Calculated properties

| crystal | space group | system | method | volume [Å³/atom] | lab value |
|---|---|---|---|---|---|
| Fe2CoPd | Pmmm, no. 47 | - | MACE-MPA-0 (machine-learned potential) | 12.8 | - |
| In4CdAs4S | R3m, no. 160 | - | PET-OMat-S+D3(BJ) (machine-learned potential) | 28.0 | - |
| Pt3In2 | P63/mmc, no. 194 | - | LAK | 20.0 | - |
| pyrite-type SnO2 | Pa-3, no. 205 | at 8 GPa | rigid-ion Morse (force field) | 10.8 | SnO2 (P42/mnm) at ambient pressure: volume 11.91 Å³/atom (diffraction) |
| Sc5AlN6 | R32 | - | PET-OMAD-S (machine-learned potential) | 12.6 | - |
| ThCo2H2 | P6/mmm, no. 191 | - | MS2 | 10.8 | - |
| Ba4Se3S5 | P1, no. 1 | - | LDA | 28.6 | - |
| Li2HfWO6 | R3, no. 146 | - | PBE | 10.9 | - |
| MnCoPt3Ni3 | P-4m2 | - | PBEsol | 12.6 | - |
| Rb2SnGeI6 | P4/mmm | - | PBEsol | 43.1 | - |
| CaBe2Ge2-type SrPt2As2 | - | - | PBEsol | 19.6 | - |
| Ga6P5As | Pmm2 | - | PBE | 21.3 | - |
| VSeTe | P-3m1 | - | PBE+D3(BJ) | 21.7 | - |
| Cd2Zn3Se5 | R3m | - | SevenNet-l3i5+D3(BJ) (machine-learned potential) | 25.0 | - |
| W3MoS4Se4 | Cm, no. 8 | +0.8% biaxial strain in the (100) plane | PBE+D3(BJ) | 18.9 | - |
| ZrTi4V2N7 | R3m, no. 160 | - | PBE | 9.7 | - |
| Ti4Ir7Co | C2/m | at 10 GPa | r²SCAN | 14.7 | - |
| InGa5P4 | R3m, no. 160 | - | PBE | 22.5 | - |
| SnHfO2S | P4/mmm, no. 123 | at 4 GPa | PET-OMat-S (machine-learned potential) | 16.9 | - |
| VNbS4 | Pmma | - | r²SCAN | 27.4 | - |
| BaCaHf2O6 | Pmm2 | at 6 GPa | PBEsol | 13.7 | - |
| antifluorite Na2Se | Fm-3m, no. 225 | +2% uniaxial strain along [001] | MACE-MPA-0 (machine-learned potential) | 26.9 | unstrained Na2Se (Fm-3m): volume 26.31 Å³/atom (diffraction) |
| Mo2V2S5Se3 | P3m1, no. 156 | -0.8% uniaxial strain along [1-100] | PBE+D3(BJ) | 17.8 | - |
| Nb3Sn | Pm-3m | at 1.5 GPa | PBE | 18.6 | Nb3Sn (Pm-3n) at ambient pressure: volume 18.64 Å³/atom (diffraction) |
| Ga6Al2PAs7 | P3m1, no. 156 | - | PBEsol | 22.4 | - |
| Ge3Ga2Se6 | R3m, no. 160 | - | LDA | 21.7 | - |
| LiInIr4O8 | F-43m | +2% biaxial strain in the (001) plane | PBE | 12.8 | - |
| MnFeOS | R3m, no. 160 | - | PET-OMat-S (machine-learned potential) | 14.3 | - |
| Pt2HgTe3 | P-3m1 | -3% biaxial strain in the (0001) plane | MACE-MPA-0 (machine-learned potential) | 25.8 | - |
| Pb3Zr2O7 | I4/mmm | at 12 GPa | PBEsol | 13.9 | - |
| VNbO4 | I-4m2, no. 119 | no spin | r²SCAN | 11.3 | - |
| VGe3 | Pm-3n, no. 223 | +0.75% uniaxial strain along [111] | CHGNet 0.3.0 (machine-learned potential) | 16.3 | - |